- KIn(TeO3)2 [Pnma], on the r2SCAN structure: CAM-B3LYP calculated direct band gap 7.10 eV
- WOCl4 [I4]: HSE06, corrected for spin-orbit coupling calculated band gap 3.0 eV
- A-type Pr2O3 [P-3m1]: B3LYP mean atomic volume 16 Å³/atom [observed: Pr2O3 (P321): volume 15.40 Å³/atom (diffraction)]
- rutile TiO2 [P42/mnm]: optB88-vdW formation energy from the elements -3.3 eV per atom [observed: formation enthalpy -945 kJ/mol (rutile, 298 K)]
- ZrB12 [Fm-3m]: MS2 formation energy from the elements -0.3 eV per atom
- zinc-blende CdSe: B3LYP lattice parameter a 6.237 Å [observed: a = 6.05 Å (β (cubic))]
- Fe3Al2Si3O12 [Ia-3d]: RPBE lattice parameter a 11.755 Å [observed: a = 11.526 Å (almandine)]
- Cs-I: r2SCAN+D4 mean atomic volume 122 Å³/atom [observed: volume 110.45 Å³/atom (5 K, diffraction)]
- CsMnBr3 [P63/mmc]: PBE formation energy from the elements -1.3 eV per atom
- α-Cr: RPBE longitudinal sound velocity 6.51 km/s, transverse sound velocity vt 4.12 km/s, TD 580 K [observed: longitudinal speed of sound 6608 m/s, or 6.608 km/s (293 K), transverse speed of sound 4.01 km/s, Debye temperature 630 K (bcc)]
- KTaO3 [Pm-3m]: revPBE ε_inf 5.41 [observed: electronic permittivity 4.3 (single crystal, infrared reflectivity)]
- cubic SrTiO3 [Pm-3m]: r2SCAN mean atomic volume 12 Å³/atom [observed: volume 11.91 Å³/atom (diffraction)]
- delafossite CuAlO2 [R-3m]: PBEsol formation energy from the elements -2.1 eV per atom
- IrGe [Pnma]: AM05 lattice parameter a 5.548 Å, unit-cell parameter b 3.535 Å, lattice constant c 6.242 Å [observed: a = 5.605, b = 3.484, c = 6.296 Å (orthorhombic MnP-type, Pnma setting, single crystal X-ray diffraction, on the paper's own axes)]
- CaZn2 [Imma]: PBE+D3 formation energy from the elements -0.3 eV per atom [observed: formation enthalpy -0.325 eV/atom (298 K)]
- perovskite EuMnO3: LAK calculated band gap 0.0 eV
- CsSnI3 [Pnma]: r2SCANh (remark: it relaxed far from the starting structure) calculated band gap 1.2 eV
- HT-LiCoO2: RPBE (remark: the highest polar mode's) ωTO(Γ) 512 cm⁻¹
- hetaerolite (ZnMn2O4): optB86b-vdW (remark: in its own antiferromagnetic order) total magnetic moment per atom 0.0 μB per atom
- C14 TiCr2: vdW-DF-cx lattice parameter a 4.829 Å, lattice constant c 7.744 Å [observed: a = 4.932, c = 7.961 Å (MgZn2 type (C14), high-temperature phase)]
- defect stannite HgIn2Te4: HSEsol bulk modulus B0 29 GPa [observed: bulk modulus 29.9 GPa (defect stannite, single crystal, ultrasonic pulse superposition)]
- α-CuN3: r2SCAN atomization energy per atom 3.96 eV per atom
- half-Heusler ErPdBi: PBEsol bulk modulus B0 92 GPa
- antifluorite Na2Se [Fm-3m]: r2SCAN-L calculated direct band gap 2.53 eV
- antifluorite K2Se: PBEsol formation energy from the elements -1.1 eV per atom [observed: formation enthalpy -394 kJ/mol (298 K, thermochemical tables)]
- CsYHgSe3 [Cmcm]: r2SCAN0 mean atomic volume 32 Å³/atom [observed: volume 30.65 Å³/atom (153 K, diffraction)]
- BiTeI [P3m1], on the r2SCAN+rVV10 structure: PBEsol (remark: on the structure from r²SCAN+rVV10) ε_inf 11.9 [observed: electronic permittivity 19 (in the basal plane)]
- rock-salt CeS: r2SCAN0 site-resolved spin magnetic moment of Ce 1.05 μ_B [observed: ordered moment 0.57 μB (for Ce)]
- YAB (YAl3(BO3)4) [R32]: rVV10 longitudinal sound velocity 9.17 km/s, transverse sound velocity vt 4.91 km/s, TD 767 K [observed: Debye temperature 820 K (calorimetric, approximate value, from 1.5-25 K data, specific heat)]
- Cr2GaC [P63/mmc]: r2SCAN (remark: in its own antiferromagnetic order) total magnetic moment per atom 0.0 μB per atom
- YNiGe3 [Cmmm]: RPBE formation energy from the elements -0.5 eV per atom
- delafossite LaCuO2 [R-3m]: PBE calculated direct band gap 2.51 eV